Q: What does vdW-DF2 give for tetragonal Li2EuGeS4 (#121)?
A: The volume is 22.1 Å³ per atom.

Task: estimate the vdW-DF-cx result for chalcopyrite AgFeSe2.
Answer: formation energy -0.08 eV per atom

Task: estimate the r2SCAN+D3 result for monoclinic Bi4O3(BO3)2 (#14) (remark: of the electrons alone, at long wavelengths).
Answer: refractive index 2.25 and birefringence 0.0405

Task: estimate the B3LYP result for LaVI5O16 (P21/c).
Answer: spin moment of V 0.70 μB

Q: What does BLYP give for Ta4AlC3 MAX phase?
A: The elastic constant C33 is 342 GPa, the elastic constant C44 is 151 GPa and the elastic constant C66 is 134 GPa.

Task: estimate the vdW-DF3-opt2 result for cubic Co2MnGe (#225).
Answer: volume 11.5 Å³ per atom

In experiments on Cs2In2(Te4O10)(TeO3)2 (P-1), the volume is 17.95 Å³/atom (298 K, diffraction).
Q: What does RPBE give for triclinic Cs2In2(Te4O10)(TeO3)2 (#2)?
A: The volume is 21.2 Å³ per atom.

Experiment gives ScAl3 (Pm-3m) a shear modulus of 68 GPa, a Young's modulus of 166 GPa (L1_2, 298 K) and a Poisson's ratio of 0.201.
Q: What does BLYP give for L12 ScAl3?
A: The isotropic shear modulus is 55.3 GPa, the isotropic Young's modulus is 133 GPa, the isotropic Poisson's ratio is 0.203, the elastic constant C11 is 158 GPa, the elastic constant C12 is 32.9 GPa and the elastic constant C13 is 32.9 GPa.

In experiments on LuN (Fm-3m), the band gap is 1.6 eV (rock-salt).
Task: estimate the rVV10 result for rock-salt LuN.
Answer: calculated band gap 0.00 eV

Task: estimate the optB88-vdW result for honeycomb Na2IrO3.
Answer: volume 11.4 Å³ per atom

Q: What does PBE0 give for tetragonal La3Si2 (#127)?
A: The volume is 28.2 Å³ per atom.

As measured, Ru2Ge3 (P-4c2) has a volume of 14.76 Å³/atom (diffraction).
Q: What does BEEF-vdW give for high-temperature Ru2Ge3?
A: The volume is 15.8 Å³ per atom.

Measurements on SrCl2 (Fm-3m) find a static permittivity of 9.19 (298 K).
Q: What does B3LYP give for fluorite-type SrCl2 (Fm-3m)?
A: The static dielectric constant is 8.2.

In the lab, TiSi (Pnma) shows a formation enthalpy of -145 kJ/mol (direct reaction calorimetry).
Task: estimate the LDA result for FeB-type TiSi.
Answer: formation energy -0.85 eV per atom

Measurements on Sc2O3 (Ia-3) find a band gap of 6.0 eV (cubic).
Q: What does QSGW with the vertex give for cubic Sc2O3 (#206) (r2SCAN-optimized structure)?
A: The calculated least direct gap is 7.74 eV.

Experiment gives Ca3Cr2Si3O12 (Ia-3d) a C44 of 84 GPa (uvarovite, garnet, single crystal, 298 K).
Task: estimate the r2SCAN0 result for cubic Ca3Cr2Si3O12 (#230).
Answer: elastic constant C33 331 GPa, elastic constant C44 92.5 GPa and elastic constant C66 92.5 GPa